Computed values

| crystal | space group | system | lab value | theory | volume [Å³ per atom] |
|---|---|---|---|---|---|
| FeNi3 | Pmmm | - | FeNi3 (Pm-3m): volume 11.14 Å³/atom (diffraction) | DFT-PBEsol | 10.6 |
| NbN | Fm-3m | - | volume 10.57 Å³/atom (diffraction) | DFT-PBE | 10.9 |
| InCuSc2O4 | P-6m2, #187 | - | - | MACE-MPA-0 (machine-learned potential) | 13.8 |
| Li6Cr2O7 | P21/c, #14 | - | - | PBE+U | 8.9 |
| Hg3Zn3TeS2Se3 | P31m | - | - | DFT (LDA) | 24.8 |
| Zn2AsBr | R3m, #160 | +2.25% strain applied along the [11-20] axis | - | DFT (LDA) | 23.7 |
| ZrTiInN | P-6m2, #187 | - | - | MACE-MPA-0 (machine-learned potential) | 16.0 |
| CsAgO | I4/mmm, #139 | - | volume 26.96 Å³/atom (diffraction) | PBE+D3(BJ) | 26.8 |
| alpha-strontium disilicide | - | -1.5% (111) biaxial strain | unstrained SrSi2 (P4332): volume 23.04 Å³/atom (diffraction) | DFT-PBEsol | 22.4 |
| beta-indium sesquiselenide | - | - | volume 27.85 Å³/atom (diffraction) | DFT (LDA) | 24.0 |
| Ti4CdSnC2 | P-6m2 | -1.2% biaxial strain in the (0001) plane | - | DFT (LDA) | 13.9 |
| CdI2-type stannic selenide | - | -2% (0001) biaxial strain | unstrained SnSe2 (P-3m1): volume 25.64 Å³/atom (diffraction) | PBE+D3(BJ) | 25.0 |
| AlBNP | P3m1 | - | - | rev-vdW-DF2 | 13.2 |
| WTi2VO8 | C222, #21 | +2.4% strain applied along the [010] axis | - | DFT-PBEsol | 11.5 |
| InGaSbAs | R3m, #160 | - | - | SevenNet-0 (machine-learned potential) | 29.8 |
| LaLi2AlO4 | C2/m, #12 | at 10 GPa | - | PET-OMat-S (machine-learned potential) | 11.3 |